Simulation summary

La₃Te₂S (space group P-3m1, No. 164), at a pressure of 4 GPa | SCAN+rVV10 | density of states within about 0.2 eV of the Fermi energy: 0.607 states/eV per atom
strontium oxide (space group P4₂/mnm, No. 136), lattice fixed to that of BaO | DFT (PBEsol) (remark: without LO-TO splitting) | maximum zone-center phonon frequency (no LO-TO splitting): 363 cm-1 [measured: unstrained SrO (Fm-3m): highest zone-centre phonon 224.2 cm⁻¹ (TO mode)]
CaTiO3 (space group Imma) | DFT (r2SCAN) | a-axis length: 5.422 Å | lattice constant b: 7.601 Å | lattice constant c: 5.431 Å | mass per unit volume: 4.034 g/cm3 | average nearest-neighbor distance: 2.025 Å | mean interatomic distance between calcium and its 5 nearest neighbouring atoms: 2.412 Å [measured: CaTiO3 (Pnma): density 3.98 g/cm³ (298 K)]
K₂NaLuF₆ (space group I4/m, No. 87) | DFT (PBEsol) | mean atomic volume: 16.0 Å³ per atom